DFT results

* α-KHF2 in I4/mcm: r2SCAN0 calculated band gap 10.65 eV
* orthorhombic ZnAs, single point on the r2SCAN geometry: B3LYP calculated band gap 1.26 eV; vs observed: band gap 0.9 eV (diffuse reflectance)
* K2ReH9 in P-62m, single point on the r2SCAN geometry: r2SCANh calculated band gap 6.36 eV
* pyrochlore Yb2Ti2O7: DFT (r2SCAN) calculated band gap 0.66 eV
* RbTbSe2 in R-3m, r2SCAN+rVV10 optimized structure: HISS (remark: 4f levels left out) calculated band gap 3.05 eV
* Ni3TeO6 in R3, r2SCAN+U relaxed structure: hybrid DFT (HSE06) calculated band gap 3.34 eV; vs observed: optical gap 2.6 eV (roughly, the onset of strong interband transitions, at 4.2 and 300 K, from optical transmittance, on a single crystal)
* galena (PbS): HSE06, corrected for spin-orbit coupling calculated band gap 0.35 eV; vs observed: band gap 0.41 eV (cubic, 298 K)
* defect chalcopyrite HgIn2Se4, r2SCAN+rVV10 optimized structure: HLE17 calculated band gap 1.22 eV; vs observed: band gap 1.45 eV
* tausonite (SrTiO3): HSEsol calculated band gap 3.35 eV; vs observed: band gap 3.2 eV (powder, photoelectrochemical photocurrent spectrum)
* perovskite RbMnF3 in Pm-3m: hybrid DFT (HSE06) calculated band gap 5.48 eV
* CaI2 in P-3m1, r2SCAN+rVV10 optimized structure: r2SCAN0 calculated band gap 5.54 eV; vs observed: band gap 6.0 eV
* beta-LiGaO2: MS2 calculated band gap 3.51 eV; vs observed: band gap 5.6 eV (powder, optical band gap)
* half-Heusler ZrNiSn, single point on the r2SCAN geometry: LC-ωPBE calculated band gap 4.01 eV; vs observed: band gap 0.5 eV (half-Heusler, single crystal, angle-resolved photoemission spectroscopy)
* zircon-type ScPO4 in I4_1/amd: HSEsol calculated band gap 6.80 eV; vs observed: band gap 7.2 eV
* orthorhombic Sb2Se3 in Pnma, on the r2SCAN+rVV10 structure: HSE06 with spin-orbit coupling calculated band gap 1.31 eV; vs observed: band gap 1.2 eV (orthorhombic, 0 K, approximate)
* mixed-valence perovskite CsAuBr3: RPBE calculated band gap 1.18 eV; vs observed: optical gap 1.6 eV (distorted perovskite, optical reflectivity)
* Cs2CdGe3Se8 in P2_12_12_1: revPBE+D3 calculated band gap 1.40 eV; vs observed: band gap 2.49 eV (orthorhombic)
* alpha-K2Hg3Sn2S8, r2SCAN+rVV10 optimized structure: r2SCAN with spin-orbit coupling calculated band gap 1.58 eV; vs observed: band gap 2.39 eV (α, orthorhombic)
* kesterite Cu2ZnGeS4, single point on the r2SCAN geometry: hybrid DFT (HSE06) calculated band gap 1.90 eV; vs observed: band gap 1.85 eV (kesterite, direct)
* 2H-MoSe2: hybrid DFT (HSE06) calculated band gap 1.93 eV; vs observed: band gap 1.1 eV (layer-type)
* Na6Si3OS8 in P2_1/c, single point on the r2SCAN geometry: CAM-B3LYP calculated band gap 7.43 eV; vs observed: Na6Si3OS8 (monoclinic): band gap 3.57 eV
* tetragonal SrC2: hybrid DFT (HSE06) calculated band gap 2.97 eV
* Cs2Ag2TiS4 in P4_2/mcm: DFT (r2SCAN) calculated band gap 1.81 eV; vs observed: band gap 2.44 eV (optical absorption)
* Na3AlF6 in P2_1/c: DFT (PBEsol) calculated band gap 6.84 eV
* jacobsite (MnFe2O4), r2SCAN+U relaxed structure: hybrid DFT (HSE06) calculated band gap 1.63 eV; vs observed: MnFe2O4 (Fd-3m): band gap 1.5 eV (nanostructure, 6 nm, diffuse reflectance)
* Cs2ZnGe3Se8 in P2_12_12_1: rev-vdW-DF2 calculated band gap 1.15 eV; vs observed: band gap 2.31 eV (orthorhombic)
* tetragonal Pb3O4: DFT-LDA calculated band gap 1.19 eV; vs observed: band gap 2.14 eV (red lead)
* RbAuI3 in C2/m: r2SCANh calculated band gap 1.41 eV; vs observed: band gap 1.11 eV (distorted double perovskite, monoclinic, powder absorption spectroscopy)
* Cs3As in P6_3cm, r2SCAN+rVV10 optimized structure: DD-RSH-CAM with spin-orbit coupling calculated band gap 0.93 eV
* Na3WO4Cl in P4/nmm, single point on the r2SCAN geometry: PBEsol-1/2 calculated band gap 6.38 eV
* CsBiGeS4 in P2_1/c: PBE+D3 calculated band gap 1.79 eV; vs observed: CsBiGeS4 (monoclinic): band gap 2.28 eV
* Cu3SbSe3 in Pnma: PBE0 calculated band gap 2.16 eV; vs observed: band gap 0.95 eV (powder, 295 K, optical absorption edge)